Simulation summary

formula, space group, case, lab value, method, remark, result
beta-RuNb, -, -, volume 16.14 Å³/atom (diffraction), r²SCAN, -, volume 15.8 Å³ per atom
scandium trifluoride (ScF3), "Pm-3m, cubic", -, -, PBE, -, calculated electronic band gap 6.09 eV
PtSnS4, -, "nanosheet, biaxial strain ε∥ = +2.4%", -, PBE, -, conduction band minimum below the vacuum level 4.78 eV
Li3V2FeO6, P-1, -, -, PBE+U, -, net magnetization 0.00 μB per atom
BaYCuCoO5, P4mm, +3% uniaxial strain along [100], -, PBEsol, -, maximum spin magnetic moment on a single atom 0.202 μ_B; uniaxial normal stress (compression negative) 5.533 GPa
ordered Hg0.5Zn0.5Se, "P3m1, trigonal", -, -, LDA, -, volume 24.8 Å³ per atom
TaNiSe2Te2, "P-6m2, hexagonal", -, -, LDA, -, density of states N(E) averaged over approximately EF ± 0.2 eV 0.607 states/eV per atom
ZrHfSiGeTe8, -, "nanosheet, uniaxial Δa/a0 = -1%, with a the shortest lattice vector", -, PBE, -, me* 0.50 m_0
SnGeSi4, "Imm2, orthorhombic", "+1.5% biaxial strain in (001), no Poisson relaxation", -, PBEsol, doubtful: the gap is so narrow that the bands may be inverted, orientationally averaged effective hole mass (harmonic average) 0.142 m_0
D022 Ni3V, -, -, volume 11.31 Å³/atom (diffraction), CHGNet 0.3.0 (machine-learned potential), -, volume 11.1 Å³ per atom
InF3, Pm-3m, -, InF3 (R-3c): volume 15.19 Å³/atom (diffraction), LDA, -, volume 17.4 Å³ per atom
PbV3, "P6_3/mmc, hexagonal", +1% equibiaxial strain in (0001), "unstrained PbV3 (A15, Pm-3n): band gap 0 eV (a metal, no gap)", LDA, -, calculated electronic band gap 0.00 eV